crystal, symmetry, theory, atomic volume [Å³/atom], measured
NaV2O4, I41/amd, DFT-r2SCAN, 11, "NaV2O4 (C2/c): volume = 11.58 Å³/atom (293 K, diffraction)"
Co3PtN, Pm-3m, DFT-r2SCAN, 11, -
beta2-Na2ThF6, -, r2SCAN0, 13, -
KCo2O3, Cc, r2SCAN+U+rVV10, 14, -
BaMnTc2O6, Pmc21, r2SCAN+U, 12, -
Sc2Fe2SiP, Pmc21, DFT-r2SCAN, 15, -
Sr3Rh4As4, R3, DFT-r2SCAN, 25, -
ThOS, P4/nmm, rev-vdW-DF2, 18, "volume = 17.62 Å³/atom (100 K, diffraction)"